{"compound": "monoclinic HfTi3S2O6", "space_group": "C2/m, #12", "method": "GGA-PBE", "remark": "doubtful", "electron band mass [m0]": 0.32}
{"compound": "Ti2CGe MAX phase", "system": "vanadium substitutional on Ti, site fraction 1/16", "method": "vdW-DF-C09", "electronic density of states near the Fermi level (within about 0.4 eV) [states/eV per atom]": 0.448}
{"compound": "rhombohedral yttrium aluminum nitride (YAlN2)", "space_group": "R-3m, #166", "system": "Zn substitutional on Y, site fraction 1/7", "method": "r²SCAN", "total spin magnetic moment of the cell [μB]": 0.926, "maximum site-projected spin moment [μB]": 0.090}
{"compound": "Ge3C", "space_group": "P3m1", "system": "(11-20) surface, 7.2 Å film", "method": "PET-OMAD-S (machine-learned potential)", "surface formation energy [J/m2]": 0.63}
{"compound": "ScNbSi2", "space_group": "Pmc21", "system": "(010) surface, 15.6 Å film", "method": "LDA", "electronic density of states near the Fermi level (within about 0.2 eV) [states/eV per atom]": 0.551}
{"compound": "MgZnPI", "space_group": "P3m1", "system": "(11-20) surface, 8.5 Å film", "method": "HSE06", "E_vac − E_CBM [eV]": 3.56}
{"compound": "tetragonal MnFe4B2Si", "space_group": "I4/mcm, #140", "measured": "MnFe4B2Si (alloy, tetragonal Cr5B3 type, I4/mcm): saturation moment per atom = 1.065 μB (5 K, SQUID magnetometry)", "method": "GGA-PBE", "total magnetic moment per atom [μ_B/atom]": 1.01}
{"compound": "zircon-type HfSiO4(110) slab", "system": "7.0 Å slab", "method": "HSE06@PBE", "E_vac − E_CBM [eV]": 3.20}
{"compound": "Li2Zn2SbP", "space_group": "P-4m2", "method": "r²SCAN", "bulk modulus B0 [GPa]": 55}
{"compound": "InSbTe3", "space_group": "R3m", "system": "sheet, 3 layers", "method": "vdW-DF2", "remark": "doubtful", "E_vac − EF [eV]": 5.29}
{"compound": "cubic ReO3", "method": "RPBE", "remark": "doubtful: the k-mesh, or the interpolation on it, may be too coarse", "electronic density of states near the Fermi level (within about 0.4 eV) [states/eV per atom]": 0.260}
{"compound": "orthorhombic silver copper sulfide (AgCuS)", "space_group": "Cmcm, #63", "system": "(010) facet, 6.7 Å slab", "method": "GGA-PBEsol", "ionization potential [eV]": 4.95}
{"compound": "BaPbS2", "space_group": "R-3m", "system": "As substituting for S, 1 in 14", "method": "GGA-PBEsol", "a [Å]": 4.361, "unit-cell edge length c [Å]": 21.15, "average distance from the dopant site to its 6 nearest neighbors [Å]": 3.085, "change in average atomic volume [%]": 0.402}
{"compound": "GeSb2Se2Te2", "space_group": "R3m", "method": "GGA-PBEsol", "remark": "doubtful: the gap is so narrow that the bands may be inverted", "hole conductivity effective mass (directional harmonic mean) [m0]": 0.793}
{"compound": "w-BN", "measured": "BN (F-43m): volume = 5.91 Å³/atom (diffraction)", "method": "non-SCC DFTB+LJ (tight binding)", "average volume per atom [A^3/atom]": 6.6}
{"compound": "rhombohedral rubidium potassium chloride (RbKCl2)", "space_group": "R-3m, #166", "system": "(11-20) facet, 11.3 Å slab", "method": "rSCAN", "calculated Eg^dir [eV]": 5.028}
{"compound": "monoclinic SiGe2C2", "space_group": "Cm, #8", "method": "PET-OMAD-S (machine-learned potential)", "remark": "doubtful: the cell and its end members may not have kept one structure", "energy relative to the composition-weighted average of Si3C2 and Ge3C2 in their Cm forms [meV/atom]": 78.77}
{"compound": "orthorhombic tantalum niobium tungsten selenide (TaNbW2Se8)", "space_group": "Pmm2, #25", "system": "neutral missing Se atom (site 1 of 4), 24 atoms/cell", "method": "GFN1-xTB (tight binding)", "electronic density of states near the Fermi level (within about 0.4 eV) [states/eV per atom]": 0.395}
{"compound": "tetragonal hafnium zirconium carbide (Hf7ZrC8)", "space_group": "P4/mmm, #123", "method": "GGA-PBE", "electronic density of states near the Fermi level (within about 0.4 eV) [states/eV per atom]": 0.137, "polycrystalline shear modulus in the Voigt-Reuss-Hill approximation [GPa]": 182.8, "polycrystalline Young's modulus (Hill) [GPa]": 436.9, "second-order elastic constant C11 [GPa]": 507.1, "second-order elastic constant C12 [GPa]": 106.5, "second-order elastic constant C13 [GPa]": 103.0}
{"compound": "tetragonal Ti2CN(110) slab", "space_group": "P4/mmm, #123", "system": "6.4 Å slab", "method": "GGA-PBEsol", "mean nearest-neighbour distance [Å]": 2.075, "z_max − z_min of the slab's atomic positions [Å]": 4.378, "min. internuclear distance [Å]": 2.008}
{"compound": "La6GaAs", "space_group": "P4/mmm", "method": "r²SCAN", "electronic density of states near the Fermi level (within about 0.4 eV) [states/eV per atom]": 1.122}
{"compound": "AuCuI2", "space_group": "P3m1", "system": "(11-20) surface, 6.7 Å film", "method": "GGA-PBE", "surface formation energy [J/m2]": -0.03}
{"compound": "cubic potassium telluride (K2Te)", "space_group": "Fm-3m, #225", "system": "(111) facet, 14.3 Å slab", "method": "rSCAN", "E_vac − E_CBM [eV]": 1.28}
{"compound": "corundum-type In2O3", "system": "Si substitutional on In, site fraction 1/12", "method": "GGA-PBEsol", "substitution energy E_sub [eV]": -1.44}